Calculated properties

When Zr2Ba3S7 (P42/mnm) is measured, the band gap is 1.28 eV (single crystal, 295 K, photoluminescence peak). When Ruddlesden-Popper Zr₂Ba₃S₇ (P4₂/mnm) is calculated with r2SCAN+rVV10, the calculated smallest direct gap is 1.17 eV.

We ran hybrid DFT (HSE06) on Mn₂Y₂O₅ (Pnma) and found that its calculated smallest direct gap is 3.05 eV and its D_calc is 4.89 g/cc.